Computed values

[DFT-r2SCAN] AlCr2O8Tl (space group C2/m): chromium electric field gradient (Vzz) = 0.71 ×10²¹ V/m², asymmetry parameter η of the Cr EFG tensor = 0.69, absolute value of eQV_zz/h at the chromium nucleus = 2.58 MHz, position of the highest-frequency peak in the chromium NQR spectrum = 1.39 MHz
[DFT-r2SCAN] Mg3Pd4Cu (space group R-3m): copper electric field gradient (Vzz) = -0.37 ×10²¹ V/m², asymmetry parameter η of the Cu EFG tensor = 0.00, absolute value of eQV_zz/h at the copper nucleus = 1.98 MHz, position of the highest-frequency peak in the copper NQR spectrum = 0.990 MHz
[r2SCAN+rVV10] CoIrSr2 (space group R3m): cobalt electric field gradient (Vzz) = 3.06 ×10²¹ V/m², asymmetry parameter η of the Co EFG tensor = 0.00, absolute value of eQV_zz/h at the cobalt nucleus = 31.1 MHz, position of the highest-frequency peak in the cobalt NQR spectrum = 6.65 MHz
[DFT-r2SCAN] MoVW4 (space group C2/m): vanadium electric field gradient (Vzz) = 0.51 ×10²¹ V/m², asymmetry parameter η of the V EFG tensor = 0.32, absolute value of eQV_zz/h at the vanadium nucleus = 0.641 MHz, position of the highest-frequency peak in the vanadium NQR spectrum = 0.136 MHz, molybdenum electric field gradient (Vzz) = -0.62 ×10²¹ V/m², asymmetry parameter η of the Mo EFG tensor = 0.21
[r2SCAN+U] BBa4Mn3O10 (space group Amm2): boron electric field gradient (Vzz) = 2.54 ×10²¹ V/m², asymmetry parameter η of the B EFG tensor = 0.25, absolute value of eQV_zz/h at the boron nucleus = 2.50 MHz, position of the highest-frequency peak in the boron NQR spectrum = 1.26 MHz
[DFT-r2SCAN] GeO6Si2 (space group C2/c): germanium electric field gradient (Vzz) = -3.24 ×10²¹ V/m², asymmetry parameter η of the Ge EFG tensor = 0.86, absolute value of eQV_zz/h at the germanium nucleus = 15.3 MHz, position of the highest-frequency peak in the germanium NQR spectrum = 2.40 MHz, silicon electric field gradient (Vzz) = 0.60 ×10²¹ V/m², asymmetry parameter η of the Si EFG tensor = 0.56
[DFT-r2SCAN] Ba3O9Pt2Sc (space group P-3m1): scandium electric field gradient (Vzz) = 0.16 ×10²¹ V/m², asymmetry parameter η of the Sc EFG tensor = 0.00, absolute value of eQV_zz/h at the scandium nucleus = 0.832 MHz, position of the highest-frequency peak in the scandium NQR spectrum = 0.178 MHz
[DFT-r2SCAN] LaO4V (space group I41/a): lanthanum electric field gradient (Vzz) = -8.13 ×10²¹ V/m², asymmetry parameter η of the La EFG tensor = 0.00, absolute value of eQV_zz/h at the lanthanum nucleus = 40.5 MHz, position of the highest-frequency peak in the lanthanum NQR spectrum = 8.67 MHz, vanadium electric field gradient (Vzz) = 3.54 ×10²¹ V/m², asymmetry parameter η of the V EFG tensor = 0.00
[DFT-r2SCAN] NbPdZn (space group Cmcm): niobium electric field gradient (Vzz) = 7.35 ×10²¹ V/m², asymmetry parameter η of the Nb EFG tensor = 0.01, absolute value of eQV_zz/h at the niobium nucleus = 56.8 MHz, position of the highest-frequency peak in the niobium NQR spectrum = 9.47 MHz, palladium electric field gradient (Vzz) = 4.45 ×10²¹ V/m², asymmetry parameter η of the Pd EFG tensor = 0.42
[DFT-r2SCAN] CrCs2O4 (space group Pnma): chromium electric field gradient (Vzz) = 0.47 ×10²¹ V/m², asymmetry parameter η of the Cr EFG tensor = 0.23, absolute value of eQV_zz/h at the chromium nucleus = 1.69 MHz, position of the highest-frequency peak in the chromium NQR spectrum = 0.852 MHz [observed: quadrupole coupling 1.23 MHz (for Cr, for ⁵³Cr, at 295 K, by nuclear magnetic resonance)]
[DFT-r2SCAN] InLaO3 (space group P21/m): lanthanum electric field gradient (Vzz) = 10.3 ×10²¹ V/m², asymmetry parameter η of the La EFG tensor = 0.12, absolute value of eQV_zz/h at the lanthanum nucleus = 51.1 MHz, position of the highest-frequency peak in the lanthanum NQR spectrum = 10.9 MHz, indium electric field gradient (Vzz) = 15.2 ×10²¹ V/m², asymmetry parameter η of the In EFG tensor = 0.59
[DFT-r2SCAN] GaNi2Y2 (space group Immm): yttrium electric field gradient (Vzz) = 4.90 ×10²¹ V/m², asymmetry parameter η of the Y EFG tensor = 0.34, nickel electric field gradient (Vzz) = 5.42 ×10²¹ V/m², asymmetry parameter η of the Ni EFG tensor = 0.07, absolute value of eQV_zz/h at the nickel nucleus = 21.2 MHz, position of the highest-frequency peak in the nickel NQR spectrum = 10.6 MHz